crystal; space group; case; functional; remark; calculated band gap [eV]; experiment
monoclinic Cu₂AgAu₂Pd₂(001) surface; C2/m, #12; 11.8 Å slab; HSEsol; -; 0.00; -
tetragonal HgCu₂SiS₄; I4̄2m, #121; -; HSEsol+SOC; -; 1.56; -
cubic InAgIrMg(110) surface; F4̄3m, #216; 4.6 Å slab; HSE06 hybrid DFT; -; 0.00; -
orthorhombic Ag₅Se₂S(100) surface; Imm2, #44; 4.4 Å slab; DFT (PBEsol); -; 0.00; -
Cd5OS4; I-4m2; -; HISS; -; 2.21; -
NaRuBi2O6; P21/c; (001) surface, 8.0 Å film; HSE06 hybrid DFT; not the ground state; 1.85; -
LaTiGe; P4/nmm; (100) surface, 6.2 Å film; DFT (PBEsol); -; 0.00; -
rhombohedral La₂SbSe(112̄0) surface; R3̄m, #166; 6.6 Å slab; HSE06 hybrid DFT; -; 0.00; -
tetragonal ZnBa₂(110) surface; I4/mmm, #139; 5.7 Å slab; DFT (PBEsol); -; 0.00; -
RbLiRuF6; P312; (11-20) surface, 7.9 Å film; HSE06 hybrid DFT; -; 1.51; -
monoclinic trivanadium tetrasulfide(110) surface; C2/m, #12; 9.2 Å slab; r2SCAN meta-GGA; "not the ground state; doubtful"; 0.00; -
cubic MgBaGe(110) surface; P2₁3, #198; 15.3 Å slab; HSE06 hybrid DFT; -; 0.50; -
Al₂AuPtLa; -; (100) film, ~9 Å thick, indexed on the ordered crystal's axes; HSEsol; -; 0.00; -
tetragonal InAg₅Sr(100) surface; I4̄m2, #119; 10.8 Å slab; HSE06 hybrid DFT; -; 0.00; -
Sn3Ge5C2; Imm2; (100) surface, 7.7 Å film; r2SCAN+rVV10; -; 0.00; -
monoclinic In₂PAs(010) surface; Cm, #8; 8.5 Å slab; HSE06 hybrid DFT; -; 1.69; -
rhombohedral ZnRh₄Sc₃(101̄0) surface; R3̄m, #166; 5.1 Å slab; HSE06 hybrid DFT; -; 0.00; -
orthorhombic Co₂YbSi₂; Fmmm, #69; -; TM; 4f levels left out; 0.00; -
tetragonal Ga₄Ti₂Sc(101) surface; I4/mmm, #139; 4.2 Å slab; r2SCAN meta-GGA; -; 0.00; -
monoclinic AgPd₄O₈(110) surface; C2/m, #12; 5.2 Å slab; HSE12s; -; 0.00; -
rhombohedral yttrium(II) oxide(112̄0) surface; R3̄m, #166; 10.7 Å slab; HSE06 hybrid DFT; -; 0.00; -
monoclinic Ni₂TiSi₆; C2/m, #12; -; HSE06 hybrid DFT; -; 0.00; -
GaIn₂Mg₃Ca₃; -; (10-10) film, film thickness ~14 Å, plane indexed on the ordered lattice, Ba replacing the outermost Ca atoms; DFT (PBEsol); -; 0.00; -
AgAlS2; Pna21; -; HSE06 hybrid DFT; -; 3.31; AgAlS2 (I-42d): band gap 3.19 eV (the energy of the direct band-edge exciton, at 300 K, by thermoreflectance spectroscopy, on a single crystal)